According to HSE06, Rb2ReBr6 (Fm-3m) (remark: not the ground state) has a formation energy from the elements of -1.24 eV/atom.

According to PBEsol, calcium replacing molybdenum (CaMo) in wolframite-type NiMoO4 (doped with 12.5% calcium) (remark: not the ground state) has a total spin moment per cell of 11.92 μB and a largest local spin magnetic moment μ_spin of 1.404 μB.

According to SevenNet-0+D3(BJ) (machine-learned potential), manganese replacing cadmium (MnCd) (site 1 of 2) in Mg2BeCdS4 (R3m) (site fraction 1/6) has a substitutional energy of -0.37 eV.

At the HSE06 level, Mn substituting for Si in Si2CN4 (Aea2) (25% Mn) shows a calculated largest energy gap near the Fermi level of 1.524 eV, a calculated occupied-unoccupied gap of 1.524 eV and a total spin moment per cell of 3 μB.

At the HSE06 level, GaAl2N3 (P31m) shows a calculated band gap Eg of 4.77 eV. Experiment gives GaAl2N3 (alloy, P63mc) a band gap of 4.87 eV (film, optical transmittance and reflectance).

At the r²SCAN+SOC level, Ir2RhAl8 (Immm) shows an electronic density of states near the Fermi level (within about 0.4 eV) of 0.242 states/eV per atom.

According to r2SCAN, Ca4Au3Zn (Pmm2) has a volume of 25.4 Å³ per atom.

According to LDA, the (001) surface of Y4CTe2 (C2/m) (7.3 Å film) (remark: doubtful: the average over energy may be far from the value at the Fermi level itself, and can even change the other way) has an electronic density of states near the Fermi level (within about 0.2 eV) of 0.680 states/eV per atom.

At the PBEsol level, VWTaC3 (P3m1) shows an incompressibility of 347 GPa.

At the LDA level, Ca3V2O8 (C2/m) shows a conduction-band effective mass of 1.75 m_0.

According to r2SCAN, the (100) surface of CaCuAl (Pnma) (10.5 Å film) has an electronic density of states near the Fermi level (within about 0.2 eV) of 0.405 states/eV per atom.

At the HSE06 level, La4Ni3CO7 (C2) (middle pair) shows an electronic density of states near the Fermi level (within about 0.4 eV) of 0.055 states/eV per atom, a spin polarization P close to the Fermi level of 26.43 %, a total spin moment per cell of 7.998 μB and a largest local spin magnetic moment μ_spin of 1.016 μB.